Calculated properties

NaHSn₂O₅ [Cm] was studied in SevenNet-0 (machine-learned potential), where its lowest optical phonon at the zone centre (negative if imaginary) equals 37.32 cm⁻¹. ordered NiGe₀.₂₅Si₀.₇₅ [Cmc2₁] was studied in PBEsol, where its density equals 6.674 g/cm³, its mean distance to the nearest neighbour equals 2.280 Å, its lattice constant a equals 6.797 Å, its lattice constant b equals 11.18 Å, its lattice constant c equals 5.127 Å and its mean distance from the Ni site to its 10 nearest neighbours equals 2.485 Å. La₄Sb₃ [I4̄3d] (-2.4% uniaxial deformation along [111]) was studied in PBE, where its volume equals 32.4 Å³ per atom. Experimentally, unstrained La4Sb3 (I-43d) has a volume of 31.89 Å³/atom (diffraction). NbFeSb [F-43m] was studied in HSE03, where its calculated band gap equals 1.11 eV. Experiment gives it a band gap of 0.41 eV (room-temperature FTIR reflectance).